Calculated properties

When tetragonal ordered Cd0.5Hg0.5S in P-4m2, no. 115 is calculated with PBEsol, the B0 is 61 GPa.
We ran PBE on trigonal InGaAlP3 (indium gallium aluminum phosphide) in P3m1, no. 156 and found that its B0 is 71 GPa.
We ran PBEsol on wurtzite ZnS in P63mc and found that its B0 is 79 GPa. As measured, it has a bulk modulus of 76.4 GPa (single crystal).
We ran PBE on rutile HfO2 and found that its B0 is 213 GPa. Measurements on HfO2 (PbCl2 type, Pnma) find a bulk modulus of 340 GPa.
We ran PBE on monoclinic HfSnTe2Se2 in C2, no. 5 and found that its B0 is 8 GPa.
When hexagonal GaP is calculated with revPBE+D3(BJ), the B0 is 89 GPa. When GaP (F-43m) is measured, the bulk modulus is 88.2 GPa (300 K, from measured elastic constants).
We ran r²SCAN on hexagonal ordered Hg0.5Zn0.5S in P6_3mc, no. 186 and found that its B0 is 66 GPa.
We ran Stillinger-Weber (force field) on trigonal CdHgZnSe3 (cadmium mercury zinc selenide) in P3m1, no. 156 and found that its B0 is 57 GPa.
When CsCl-type AlRu is calculated with PBEsol, the B0 is 219 GPa. In experiments on AlRu (Pm-3m), the bulk modulus is 208 GPa (polycrystal, experimental column of Table 8).
We ran MACE-MPA-0 (machine-learned potential) on monoclinic ordered Hf0.25Zr0.25Ti0.5S2 in Pm, no. 6 and found that its B0 is 73 GPa.
We ran SevenNet-0 (machine-learned potential) on tetragonal Sc2InYN4 (scandium indium yttrium nitride) in P4/mmm, no. 123 and found that its B0 is 180 GPa.
We ran GFN1-xTB (tight binding) on trigonal TaWMo2S8 (tantalum tungsten molybdenum sulfide) in P3m1, no. 156 and found that its B0 is 58 GPa.
We ran MACE-MPA-0 (machine-learned potential) on monoclinic Li2TaBiN4 (lithium tantalum bismuth nitride) in C2/m, no. 12 and found that its B0 is 105 GPa.
We ran PBE on Co in Fm-3m and found that its B0 is 225 GPa. In the lab, it shows a bulk modulus of 187 GPa (fcc).
When trigonal TaV5C4Si2 in P-3m1, no. 164 is calculated with PET-OMat-S (machine-learned potential), the B0 is 218 GPa.
When trigonal InAl5P6 (indium aluminum phosphide) in P3m1, no. 156 is calculated with PBEsol, the B0 is 83 GPa.
When W3Co3GeSi2 in P-62m is calculated with SevenNet-0 (machine-learned potential), the B0 is 234 GPa.
When NiAs-type MoN in P6_3/mmc, no. 194 is calculated with PBE, the B0 is 339 GPa. Experiment gives MoN (P63mc) a bulk modulus of 360 GPa (polycrystal, ultrasonic velocities).
When B2 W0.5Mo0.5 (initial space group P4/mmm) is calculated with PBEsol, the B0 is 303 GPa.
When Pb2NBr in R-3m is calculated with PET-MAD-S 1.6 (machine-learned potential), the B0 is 56 GPa.
We ran PET-OMat-S (machine-learned potential) on orthorhombic In2B2SbAs2P in Pmm2, no. 25 and found that its B0 is 72 GPa.
When trigonal ordered Cd0.5Zn0.5S0.5Se0.5 in P3m1, no. 156 is calculated with PBEsol, the B0 is 63 GPa.
When antiperovskite Fe3ZnN is calculated with MACE-MPA-0 (machine-learned potential), the B0 is 165 GPa.
When cubic ordered Cd0.75Zn0.25S in P-43m, no. 215 is calculated with Stillinger-Weber (force field), the B0 is 65 GPa.